First-principles data

crystal, symmetry, case, theory, remark, total magnetic moment per atom [μB per atom], measured
rhombohedral MgNiFe₄O₈, "R3m, No. 160", -0.8% biaxial strain in the (0001) plane, LAK, not the ground state, 1.57, "MgNiFe4O8 (alloy, Fd-3m): saturation moment per atom = 0.2132 μB (nanostructure, 5 K, SQUID saturation magnetization)"
hexagonal CoCu, "P6̄m2, No. 187", "+2% uniaxial strain along [11-20], other dimensions held", RPBE, -, 0.82, -
spinel-type Fe₂AlO₄, -, +1.5% biaxial strain in the (111) plane, PBEsol, -, 1.29, -
rhombohedral CrGeO₃, "R3̄, No. 148", -, HSE06, -, 0.00, -
monoclinic InVS₂Se₂, "Cm, No. 8", +0.75% uniaxial strain along [001], LDA, -, 0.32, -
monoclinic Mn₂STe, "Pm, No. 6", -0.75% uniaxial strain along [100], PBE, -, 0.00, -
tetragonal MgMnGe, "P4/nmm, No. 129", -0.75% uniaxial strain along [001], LAK, -, 1.10, -
trigonal MnRuCo₂Sn₂, "P3̄m1, No. 164", -, PBE, -, 0.88, -
Mn2GaAl, Pmmm, spins alternating (010) planes, PBE, -, 0.00, -
O'3-NaNiO2, C2/m, "-3.6% biaxial strain in the (001) plane, other dimensions held", LDA, -, 0.25, -
rhombohedral Nb₄CrCN₄, "R3m, No. 160", -, optB86b-vdW, -, 0.22, -
orthorhombic CdMnZnS₃, "Imm2, No. 44", +0.75% biaxial strain in the (001) plane, PBEsol, -, 0.00, -